First-principles data

DFT (r2SCAN) predicts that ScAlN2 [P4/nmm] (remark: without LO-TO splitting) has a highest-frequency Γ mode without LO–TO splitting of 803 cm⁻¹.

DFT (PBEsol) gives Hg3MgSe4 [R3m] (remark: without LO-TO splitting) a highest-frequency Γ mode without LO–TO splitting of 277 cm⁻¹.

DFT (r2SCAN) predicts that Al2AsSb [Pmn21] (at p = 4.5 GPa) (remark: without LO-TO splitting) has a highest-frequency Γ mode without LO–TO splitting of 386 cm⁻¹.

hybrid DFT (HSE06) gives C11b molybdenum digermanide (-0.8% [001] uniaxial strain) (remark: without LO-TO splitting) a highest-frequency Γ mode without LO–TO splitting of 285 cm⁻¹.

EAM (force field) predicts that MoCo3 [Pmmn] (remark: doubtful: it relaxed to a cell whose proportions differ from the given one's by over 8%; without LO-TO splitting) has a highest-frequency Γ mode without LO–TO splitting of 310 cm⁻¹.

DFT (r2SCAN) predicts that Cu3Au-type Pt3Ge (remark: without LO-TO splitting) has a highest-frequency Γ mode without LO–TO splitting of 178 cm⁻¹.

HISS+SOC gives chalcopyrite CuBSe2 (remark: without LO-TO splitting) a highest-frequency Γ mode without LO–TO splitting of 634 cm⁻¹.

MACE-MPA-0 (machine-learned potential) gives Pd2Pt2Al [C2/m] (keeping the Ni2Pt2Al lattice) (remark: without LO-TO splitting) a highest-frequency Γ mode without LO–TO splitting of 308 cm⁻¹.

PET-OMAD-S (machine-learned potential) gives Sn2GeSi [P-4m2] (remark: without LO-TO splitting) a highest-frequency Γ mode without LO–TO splitting of 332 cm⁻¹.

Stillinger-Weber (force field) gives Hg3SSeTe [Cm] (remark: without LO-TO splitting) a highest-frequency Γ mode without LO–TO splitting of 332 cm⁻¹.

EAM (force field) predicts that Pt5Au [P4/mmm] (at p = 5 GPa) (remark: without LO-TO splitting) has a highest-frequency Γ mode without LO–TO splitting of 157 cm⁻¹.

hybrid DFT (HSE06) predicts that BaAg2SiS3Se [P1] (remark: doubtful; without LO-TO splitting) has a highest-frequency Γ mode without LO–TO splitting of 522 cm⁻¹.

DFT (PBEsol) predicts that Pb4MgS5 [R-3m] (keeping the Pb4CdS5 lattice) (remark: without LO-TO splitting) has a highest-frequency Γ mode without LO–TO splitting of 270 cm⁻¹.

optPBE-vdW gives HfTiAu2 [P4mm] (remark: without LO-TO splitting) a highest-frequency Γ mode without LO–TO splitting of 240 cm⁻¹.

DFT (r2SCAN) gives Mg2SrWO6 [C2/m] (remark: without LO-TO splitting) a highest-frequency Γ mode without LO–TO splitting of 861 cm⁻¹.

HSE06+D3(BJ) gives HfTiSe2Te2 [P2/m] (remark: without LO-TO splitting) a highest-frequency Γ mode without LO–TO splitting of 275 cm⁻¹.

DFT (r2SCAN) gives SrAgIn [Imm2] (-1.5% biaxial strain in the (001) plane) (remark: without LO-TO splitting) a highest-frequency Γ mode without LO–TO splitting of 140 cm⁻¹.

DFT (r2SCAN) gives MoSi [Pm-3m] (remark: without LO-TO splitting) a highest-frequency Γ mode without LO–TO splitting of 284 cm⁻¹.

DFT (PBEsol) predicts that Sr4HfGe3O12 [P-1] (keeping the Ca4HfGe3O12 lattice) (remark: without LO-TO splitting) has a highest-frequency Γ mode without LO–TO splitting of 910 cm⁻¹.

MACE-MPA-0 (machine-learned potential) predicts that LaMnSbO6 [P312] (under biaxial strain of -3% in the (10-10) plane, other dimensions fixed) (remark: without LO-TO splitting) has a highest-frequency Γ mode without LO–TO splitting of 709 cm⁻¹.

BEEF-vdW gives CoIn2 [P4/mmm] (remark: without LO-TO splitting) a highest-frequency Γ mode without LO–TO splitting of 212 cm⁻¹.

DFT (PBEsol) predicts that Pb4Hg2Se5Te [P-3m1] (remark: without LO-TO splitting) has a highest-frequency Γ mode without LO–TO splitting of 148 cm⁻¹.

rVV10 gives zirconium tungstate [C2/m] (remark: without LO-TO splitting) a highest-frequency Γ mode without LO–TO splitting of 1002 cm⁻¹. In experiments on ZrW2O8 (P213), the highest zone-centre phonon is 1030 cm⁻¹ (powder, 298 K, Raman).

optPBE-vdW gives carbon dioxide [R-3c] (remark: without LO-TO splitting) a highest-frequency Γ mode without LO–TO splitting of 2349 cm⁻¹. Experiment gives CO2 (alpha-CO2 (cubic), Pa-3) a highest zone-centre phonon of 2344 cm⁻¹ (film, 65 K, infrared transmission spectroscopy).